Computed values

Task: estimate the HSE06 result for Cs substituting for K (next to 7 K and 4 P) in K5AuP2 (P63/mmc) (1 in 30).
Answer: substitution energy 0.1 eV

Task: estimate the r²SCAN+SOC result for a P-on-C substitution (P_C) (next to 3 Mo and 3 Ta) in Ta2Mo5C3N4 (P-6m2, No. 187) (16.7% P).
Answer: density of states within about 0.4 eV of the Fermi level 0.428 states/eV per atom

Q: What does PBEsol give for Ti2V6C4AsP3 (Cm, No. 8)?
A: The energy of mixing from TiV3C2P2 and TiV3C2As2 in the P3m1 structure is 6.100 meV/atom.

Task: estimate the SOGGA result for the (110) surface of ScPd5Zn4 (P4/mmm) (9.0 Å film) (remark: doubtful: it includes the strain energy of another functional's geometry).
Answer: surface energy 1.4 J/m²

Task: estimate the WC result for the PdAuCu3(001) surface (C2/c, No. 15) (4.3 Å film).
Answer: density of states within about 0.2 eV of the Fermi level 0.431 states/eV per atom

Task: estimate the vdW-DF3-opt2 result for a Te-on-Sb substitution (Te_Sb) in enargite-type Cu3SbS4 (1 in 4).
Answer: density of states within about 0.4 eV of the Fermi level 0.344 states/eV per atom

Q: What does r2SCAN give for La2MnNiO6 (P21/c, No. 14)?
A: The calculated band gap is 1.6 eV.
Experimentally, La2MnNiO6 (P21/c) has an optical gap of 1.42 eV (assuming direct allowed transitions, at an unstated temperature, from a Tauc plot of absorption, on a polycrystal).

Task: estimate the PET-MAD-S 1.6 (machine-learned potential) result for a neutral Sb vacancy (V_Sb) (next to 1 Ga and 3 In) in ordered In0.75Ga0.25P0.25Sb0.75 (R3m, No. 160) (32-atom cell, from the pure elements).
Answer: defect formation energy 2.2 eV

Task: estimate the r2SCAN result for neutral Bi on the Ti site (Bi_Ti) in CuTi2Bi3 (P-4m2, No. 115) (24-atom cell).
Answer: mean outward shift of the defect site's first shell of neighbours 0.213 Å and largest shift of a host atom 0.354 Å

Q: What does PBEsol give for the (100) surface of Tl2ZnSnSe4 (I-42m) (4.0 Å film)?
A: The calculated smallest direct gap is 1.050 eV.

Task: estimate the LDA result for the (110) surface of RuAl8 (I4/mmm) (11.9 Å film).
Answer: calculated band gap 0.0 eV

Task: estimate the AM05 result for a neutral Y-on-Ag antisite in YAgS2 (P3m1) (36-atom cell, from the pure elements) (remark: doubtful: it includes the strain energy of another functional's geometry).
Answer: defect formation energy -1.4 eV

Q: What does PBEsol give for CuAl2-type AgIn2?
A: The density of states within about 0.4 eV of the Fermi level is 0.379 states/eV per atom.

Task: estimate the LDA result for Ti2CF2 MXene.
Answer: density of states within about 0.2 eV of the Fermi level 0.364 states/eV per atom

Q: What does HSE12 give for PdAuIn2 (P4/mmm, No. 123)?
A: The calculated band gap is 0.0 eV.

Task: estimate the r2SCAN result for HfSnGe2O8 (Cmmm, No. 65).
Answer: mean electron mass 0.30 electron masses

Task: estimate the PBEsol result for the (0001) surface of Sc2Ni6Si (P-3m1) (21.2 Å film).
Answer: surface energy 1.8 J/m²

Task: estimate the r2SCAN result for Sc2Pd3Al (P-3m1, No. 164).
Answer: density of states within about 0.4 eV of the Fermi level 0.523 states/eV per atom

Q: What does r2SCAN give for the neutral Ca self-interstitial (Ca_i) in ordered Ba0.5Ca0.5N2 (C2, No. 5) (24-atom cell)?
A: The largest shift of a host atom is 0.731 Å.

Task: estimate the r2SCAN result for CsC2N5 (C2/c, No. 15).
Answer: lattice constant a 8.423 Å, lattice constant b 11.10 Å, lattice constant c 6.902 Å and β of the conventional cell 120.7 °

Task: estimate the vdW-DF3-opt1 result for the Ni3Bi2Te2(110) surface (C2/m, No. 12) (11.3 Å film).
Answer: work function 4.6 eV

Q: What does HISS give for the (100) surface of In2GaTe2Se (I4mm) (4.2 Å film) (remark: doubtful)?
A: The work function is 5.1 eV.

Task: estimate the HSE06 result for Li2MnZrSe4 (P2/m, No. 10) (remark: not the ground state).
Answer: largest spin moment on one atom 4.591 μB

Q: What does PBEsol+DMFT give for a Mn-on-Zr substitution (Mn_Zr) (next to 6 Hf and 6 Zr) in HfZr2 (P-62m, No. 189) (1 in 24)?
A: The largest lasting moment of a d shell in the paramagnet is 3.823 μB and the largest instantaneous moment of a d shell is 3.942 μB.